Computed values

compound  space group  system  theory  calculated minimum direct band gap [eV]  experiment
beta-TeO2  Pbca  -0.8% uniaxial strain along [001]  EV93  2.627  unstrained TeO2 (Pbca): optical gap = 3.7 eV (optical absorption)